Formula  Symmetry  System  Theory  Result  expt.
Al₂GaNP₂  P3m1  under 4.5 GPa pressure  RPBE  average volume per atom 17 Å^3/atom  -
delta′-NbN  P63/mmc  +1.6% biaxial strain in the (0001) plane  DFT-PBE  average volume per atom 11 Å^3/atom  unstrained NbN (P63/mmc): volume = 10.55 Å³/atom (diffraction)
Rb₂Se  Fm-3m  with the lattice vectors of Rb₂S  PBE0  calculated bandgap 3.7 eV  -
Cd2Pb  P63/mmc  at 6 GPa  DFT-PBE  DOS near EF (about ±0.2 eV) 0.414 states/eV per atom  -